Simulation summary

Q: What does r2SCAN+rVV10 give for the (0 1 0) surface plane of F6 Sn1 Zr1 in P2/c?
A: The electron affinity (semilocal DFT) is 2.06 eV and the ionisation energy I at the semilocal level is 6.33 eV.

Q: What does r2SCANh give for Cu1 In16 O32 Zn7 in P-43m (remark: the magnetic order is undecided)?
A: The net spin moment is 0.02 μB per atom.

Q: What does DD-r2SCANH with spin-orbit coupling give for Al1 Cu1 Se4 Sn1 in I-4?
A: The excess of the smallest direct bandgap over the fundamental bandgap at the DD-r2SCANH level is 0.00 eV.

Task: estimate the HSE06 result for Sr2Bi2Se5 in Pnma.
Answer: calculated E_g 1.36 eV

Q: What does HSE06 give for Ba3Sr2Ta4O15 in P-3m1?
A: The calculated E_g is 4.44 eV.

Task: estimate the r2SCAN+rVV10 result for the (010) surface of Ag2CdSnSe3S in P1 (remark: perhaps lowered by a distortion).
Answer: specific surface energy 0.45 J/m2

Q: What does r2SCAN+rVV10 give for Hg6 Tl1 in R-3?
A: The weighted surface energy γ̄ (Wulff shape) is 0.444 J/m2, the percentage area of the main crystallographic form in the equilibrium habit is 37 %, the flatness of the equilibrium crystal habit is 1, the elongation of the crystal's equilibrium form is 1.04, the sphericity Ψ of the equilibrium particle shape is 0.96 and the energy of formation of a 5 nm nanocrystal is 0.062 eV/atom.

Task: estimate the r2SCAN result for Ga1 O3 Sc1 in Pm-3m.
Answer: compression modulus 211 GPa

Task: estimate the r2SCAN+rVV10 result for SrO2 in I4/mmm.
Answer: rigidity modulus 52 GPa and Young modulus 130 GPa

Q: What does r2SCAN give for ordered inverse spinel Mg2SnO4 in P4122?
A: The compression modulus is 147 GPa.

Q: What does r2SCAN give for PdBe8Sn3Si4As16 in I-4?
A: The calculated E_g is 0.00 eV.

Q: What does an optimally tuned hybrid with spin-orbit coupling give for monoclinic Cu2GeS3?
A: The calculated E_g is 1.16 eV.
When it is measured, the band gap is 1.59 eV (exciton photoluminescence).

Q: What does r2SCAN give for a neutral nitrogen vacancy defect (VN) in N8 Nb1 Sc7 in Fm-3m (N-rich conditions)?
A: The defect formation enthalpy ΔH_f is 4.11 eV.

Task: estimate the the RPA on formation and cohesion (on r2SCAN's orbitals) result for Au2 Ca1 Mg4 in P42/mnm.
Answer: compound formation energy from RPA total energies -0.45 eV/atom and RPA cohesive energy 2.40 eV/atom

Task: estimate the r2SCAN+rVV10 result for Sb5 Sc6 Se1 in C2/m.
Answer: calculated E_g 0.00 eV

Task: estimate the HSE06 result for BaPb2H2(CO3)2 in R-3m.
Answer: calculated direct band gap 4.43 eV

Task: estimate the r2SCAN result for NaCl-type CsF.
Answer: D_calc 4.65 g/cm3 and energy of cohesion 3.64 eV/atom
In the lab, it shows a density of 4.64 g/cm³ (single crystal) and a cohesive energy of 3.6 eV per atom (from formation heats).

Task: estimate the HSE06 result for Ba1 Ge7 N10 in Pc.
Answer: volume 13.9 A^3/atom

Q: What does HSE06 give for Ga4 Sb2 Sn1 Te1 in I-4?
A: The calculated direct band gap is 0.58 eV, the D_calc is 5.41 g/cm3 and the energy above the lowest-energy combination of other phases is 23 meV atom⁻¹.

Q: What does r2SCAN give for the (0 1 0) surface plane of Ba17 Cr12 S36 Sr1 in C2?
A: The specific surface energy is 0.60 J/m2.

Task: estimate the vdW-DF-cx result for InSiTe3 in P-31m.
Answer: E_form -0.18 eV/atom

Q: What does r2SCAN give for the (3 1 -1) surface plane of C3 Cr2 Ta2 in C2/m?
A: The electron work function is 4.08 eV.

Task: estimate the r2SCAN result for Al6 Mo1 in Cmcm.
Answer: lowest antisite pair formation energy 0.71 eV

Q: What does r2SCAN give for Mg3Ir4Sn in Pmmm?
A: The E_form is -0.37 eV/atom.